1. C12H24MnN6O2S4 (P21/c), at 4 GPa: rVV10 (remark: doubtful: the cell isn't fully relaxed) volume 8.9 Å³ per atom; vs measured: C12H24MnN6O2S4 (P21/c) at ambient pressure: volume 10.80 Å³/atom (200 K, diffraction)
2. AlSbSe (P2$_{1}$/m), using the AlAsSe cell parameters: r2SCAN+D3(BJ) bulk modulus 34 GPa
3. Mg$_{2}$SnZnO$_{4}$ (P2/m), at p = 16 GPa: r²SCAN (remark: doubtful: the gap is so narrow that the bands may be inverted) hole mass (harmonic mean over directions) 0.754 m_e
4. Fe$_{2}$GaC (P$\bar{6}$m2), -1% isotropic strain within the (10$\bar{1}$0) plane: PET-OMat-S (machine-learned potential) energy relative to the unstrained cell 1.882 meV/atom, mean in-plane stress, positive in tension -2.791 GPa